Calculated properties

When monoclinic aluminum niobate (space group C2/m) (+1.5% strain along [010], no Poisson relaxation) is calculated with HSE06 (remark: doubtful), the hole mass (harmonic mean over directions) is 2.949 m_e.
We ran PBEsol+D3(BJ)+SOC on AgCuRb2Te2 (space group P-6m2) (in the unit cell of K2AgCuTe2) and found that its hole mass (harmonic mean over directions) is 0.100 m_e.
We ran r²SCAN+D3(BJ) on C5H8NO3PS (space group P21/c) (at 4.5 GPa) (remark: doubtful: two programs disagree under rVV10) and found that its hole mass (harmonic mean over directions) is 3.299 m_e.
We ran r2SCAN on C2O4Pt (space group P2_1/c) and found that its hole mass (harmonic mean over directions) is 1.577 m_e and its median energy of the optical transitions is 6.890 eV.
When YLuAl2O6 (space group P-3m1) (-1% uniaxial strain along [1-100]) is calculated with TASK, the hole mass (harmonic mean over directions) is 1.293 m_e.
We ran r²SCAN+D3(BJ) on N2O6Zn (space group Pa-3) (-2.4% uniaxial strain parallel to [110]) and found that its hole mass (harmonic mean over directions) is 3.427 m_e.
When barium hexafluorosilicate (space group R-3) is calculated with LDA, the hole mass (harmonic mean over directions) is 2.460 m_e.
When Br2Cl2CsLu (space group R3m) (under 0.5 GPa pressure) is calculated with AM05, the hole mass (harmonic mean over directions) is 2.090 m_e.
We ran r²SCAN+D3(BJ) on BSSe (space group P-1) and found that its hole mass (harmonic mean over directions) is 0.815 m_e, its shear modulus (Hill average) is 10.10 GPa, its Young's modulus (Hill average) is 24.71 GPa and its Poisson's ratio (Hill average) is 0.223.
We ran mTASK on F6GeTe (space group R-3) and found that its hole mass (harmonic mean over directions) is 0.178 m_e.
We ran rVV10 on CO2 (space group P42/mnm) (remark: doubtful) and found that its hole mass (harmonic mean over directions) is 3.226 m_e.
We ran LDA on 2H-tungsten diselenide and found that its hole mass (harmonic mean over directions) is 0.886 m_e. As measured, WSe2 (1H monolayer, P63/mmc) has a hole mass of 0.42 m_e (monolayer, doped, scanning SET compressibility).
When tin disulfide (space group Fd-3m) (under 2 GPa pressure) is calculated with LDA, the hole mass (harmonic mean over directions) is 0.780 m_e.
We ran SCAN on LiSeAsS (space group Cm) (remark: doubtful) and found that its hole mass (harmonic mean over directions) is 0.322 m_e.
When C6H4F4Cl2N2 (space group P-1) is calculated with rVV10 (remark: doubtful), the hole mass (harmonic mean over directions) is 2.002 m_e.
We ran v2-sregTM on As2S2Se (space group R3m) (on the lattice of Sb2S2Se) (remark: doubtful) and found that its hole mass (harmonic mean over directions) is 0.881 m_e.